DFT results

| crystal | space group | case | functional | remark | result | experiment |
|---|---|---|---|---|---|---|
| AlGaInP<sub>3</sub> | #156 | - | PBEsol | - | B<sub>0</sub> 78 GPa | - |
| WSi | #129 | - | vdW-DF3-opt2 | - | atomic volume 14.1 Å³/atom | - |
| Sn<sub>2</sub>PbFe<sub>3</sub> | #191 | - | r2SCAN | not the ground state; doubtful | lowest zone-center optical phonon frequency (negative if imaginary) 61.94 cm^-1 | - |
| discandium carbide | #164 | - | MACE-MPA-0 (machine-learned potential) | doubtful: it includes the strain energy of another functional's geometry | ΔE<sub>f</sub> -0.47 eV per atom | - |
| Pb<sub>3</sub>Ge<sub>3</sub>S<sub>2</sub>Se<sub>2</sub>Te<sub>2</sub> | #8 | in the unit cell of Sn<sub>3</sub>Ge<sub>3</sub>S<sub>2</sub>Se<sub>2</sub>Te<sub>2</sub> | PBEsol | - | lowest zone-center optical phonon frequency (negative if imaginary) -54.96 cm^-1 | - |
| Ag<sub>2</sub>CuC<sub>3</sub>N<sub>3</sub>S<sub>3</sub> | #8 | - | PET-OMAD-S (machine-learned potential) | - | ΔE<sub>f</sub> 0.23 eV per atom | - |
| 3R-tungsten disulfide | #160 | -0.8% [1-100] uniaxial strain | r2SCAN+D3(BJ) | without LO-TO splitting | ω<sub>max</sub>(Γ) 441 cm^-1 | unstrained WS2 (P63/mmc): highest zone-centre phonon = 438.3 cm⁻¹ (powder, 300 K, infrared reflectance) |
| Mo<sub>2</sub>WTaS<sub>8</sub> | #156 | - | r2SCAN+D3(BJ) | - | lowest zone-center optical phonon frequency (negative if imaginary) 18.14 cm^-1 | - |